Compound; Space group; measured; Method; Result
spinel ZnRh2O4; -; -; r²SCAN shifted to the HSE06 gap; "optical absorption edge at 10 μm⁻¹ (direct transitions only) 3.16 eV; α_dir(589 nm) 0.00 per μm; limiting efficiency of a 0.5-micrometre-thick solar cell based on the direct absorption spectrum 4.4 %"
Ni12CuAl3; P4/mmm, tetragonal; -; r2SCAN; copper site moment 0.07 μ_B
PtSbS; Pca21; PtSbS (P213): band gap 0 eV (a metal, no gap); HSE06; calculated SOC-corrected band gap 0.00 eV
Ca2AsI; R-3m, rhombohedral; -; r²SCAN+rVV10; "K/G 1.54; vl 4.15 km s⁻¹; shear-wave speed cs 2.45 km s⁻¹; mean acoustic wave velocity 2.72 km s⁻¹; Debye temperature 259 K; theoretical minimum κL 0.52 W/(m·K)"